DFT (LDA) gives Ir$_6$Cu$_6$Al$_{11}$Ga [No. 8] (far pair) a density of states within about 0.4 eV of the Fermi level of 0.102 states/eV per atom.
PET-OMat-S (machine-learned potential) predicts that Al$_2$AsSb [No. 166] has a lowest optical phonon at the zone centre (negative if imaginary) of 73.71 cm⁻¹.
HSE12 gives a neutral Si vacancy (site 3 of 7) in PdNi7GeSi7 [Pm] (32-atom cell) a density of states within about 0.4 eV of the Fermi level of 0.201 states/eV per atom.
DFT-PBEsol predicts that the (11-20) surface of PtNiF2 [R-3m] (8.4 Å film) has a net magnetic moment of 0.60 μB per atom.
DFT-HSE06 predicts that a neutral missing Al atom (next to 6 Al, 3 W and 3 Zr) in Zr$_3$W$_3$Al$_2$C$_4$ [No. 156] (48-atom cell) has a density of states within about 0.4 eV of the Fermi level of 0.391 states/eV per atom.
DFT (LDA) predicts that CaSi$_2$O$_5$ [No. 2] (remark: doubtful: it includes the strain energy of another functional's geometry) has a formation energy of -3.31 eV per atom. Experiment gives CaSi2O5 (P-1) a formation enthalpy of -2483 kJ/mol (by high-temperature oxide melt calorimetry).
SOGGA gives Rh4Cu2Ag3 [Immm] (remark: doubtful: it includes the strain energy of another functional's geometry) a formation energy of 0.26 eV per atom.
r2SCAN-L predicts that Ba2NiP [R3m] has a density of states within about 0.2 eV of the Fermi level of 0.662 states/eV per atom and a mean Fermi velocity of 3.471 10⁵ m/s.
OFR2 predicts that AgCuSn [F-43m] (remark: doubtful: it includes the strain energy of another functional's geometry) has a formation energy of 0.06 eV per atom.
DFT-PBEsol gives Ru$_4$Co$_5$ [No. 139] a net magnetic moment of 0.08 μB per atom.
PET-OMat-S (machine-learned potential) predicts that a neutral Te-on-Ni antisite defect (8-fold site) in VNi$_2$Te$_3$ [No. 11] (24-atom cell, from the pure elements) (remark: doubtful: it includes the strain energy of another functional's geometry) has a formation energy of 2.12 eV.
PBEsol+DMFT gives Ag$_5$Pd$_3$Al [No. 44] a largest lasting moment of a d shell in the paramagnet of 0.012 μB, a largest instantaneous moment of a d shell of 0.613 μB and a mass enhancement of the quasiparticles of 1.009.